NbPb2YO6 in P4/mmm | HSE06 | calculated minimum direct band gap: 2.475 eV
AuMnCsF6 in Imma | PBE+U | net magnetic moment μ: 0.41 Bohr magnetons per atom
AgSbPCl in Amm2, external pressure of 3 GPa | PBE+D3(BJ) | lattice parameter along the a axis: 3.930 Å | b lattice parameter: 3.749 Å | lattice parameter c: 22.05 Å | density ρ: 6.053 g cm⁻³ | avg. NN distance r_NN: 2.586 Å | min. Sb–1NN distance: 2.622 Å
ordered Sn0.5Ge0.125Si0.375 in Pm | PBE | min. Si–1NN distance: 2.441 Å | maximum distance from Si to its first-shell neighbors: 2.736 Å
InAl5As6 in P31m | MACE-MPA-0+D3(BJ) (machine-learned potential) | heat of formation: -0.38 eV atom⁻¹
Au in Fm-3m | EAM (force field) | V/N: 17.9 Å³/atom [measured: volume = 16.96 Å³/atom (diffraction)]
ordered AlP0.5Sb0.5 in P4/mmm, external pressure of 6 GPa | PET-OMAD-S (machine-learned potential) | V/N: 18.4 Å³/atom
tetragonal germanium dioxide | r²SCAN (remark: doubtful: it includes the strain energy of another functional's geometry) | heat of formation: -1.86 eV atom⁻¹ [measured: formation enthalpy = -580 kJ/mol (α, tetragonal)]
cryolite-type LuNa3F6, fixed Na3ScF6 cell | PBE | calculated minimum direct band gap: 5.974 eV
In3Au2CuSn6 in P-3m1 | PET-OMat-S (machine-learned potential) | isotropic shear modulus μ (Hill approximation): 8.30 GPa | Hill-averaged Young's modulus: 22.86 GPa | c11: 48.37 GPa | c12: 31.17 GPa | c13: 26.98 GPa | c33: 28.91 GPa
K3SbTe4 in R3c | PBE | directional harmonic mean hole mass ⟨1/m_h*⟩⁻¹: 0.945 m_0
TaWHfC3 in P3m1 | PBE (remark: doubtful: it includes the strain energy of another functional's geometry) | heat of formation: -0.51 eV atom⁻¹
Co4WTi in F-43m, (111)-plane biaxial strain: +1.5% | EAM (force field) | V/N: 13.2 Å³/atom
TaAlCa2O6 in P4/mmm | PBE0 | calculated electronic band gap: 3.68 eV
SnGeSiN4 in P2_1/m, (001)-plane biaxial strain: -2% | LDA | maximum distance from Sn to its first-shell neighbors: 2.023 Å | strain along the (001) plane normal: 1.746 %
4H-germanium | GFN1-xTB (tight binding) | V/N: 24.4 Å³/atom [measured: Ge (Fd-3m): volume = 22.63 Å³/atom (diffraction)]
yttrium monotelluride (YTe) in P-6m2 | PBE | heat of formation: -1.30 eV atom⁻¹
Ge2ZrTiO8 in P-42m, on the lattice of Hf2ZrTiO8 | PBE | avg. NN distance r_NN: 1.954 Å | mean bond length between the Ge site and its 8 nearest neighbours: 2.226 Å
MoTiLi2O6 in R3 | CHGNet 0.3.0 (machine-learned potential) | K_0: 68 GPa
TaMoCuAl5 in P4/mmm, -3% biaxial strain in the (001) plane, other dimensions held | SevenNet-0 (machine-learned potential) | strain energy per atom: 29.19 meV per atom | direction-averaged in-plane stress σ_ip (positive for tension): -11.21 GPa
AlGa2SbAs2 in P3m1 | PBEsol | c44: 32.16 GPa
GaTlSeTe in C2 | MACE-MPA-0 (machine-learned potential) | V/N: 32.1 Å³/atom
Li6CoCl8 in Fm-3m | r²SCAN (remark: doubtful: the average over energy may be far from the value at the Fermi level itself, and can even change the other way) | D(E) averaged from about 0.4 eV below to about 0.4 eV above E_F: 0.256 states/eV per atom | electron spin polarization in an energy window around E_F: -99.76 %
chalcopyrite copper indium diselenide, +1.6% uniaxial strain parallel to [110] | PBE+D4 | strain energy per atom: 1.137 meV per atom | uniaxial stress σ (positive in tension): 0.939 GPa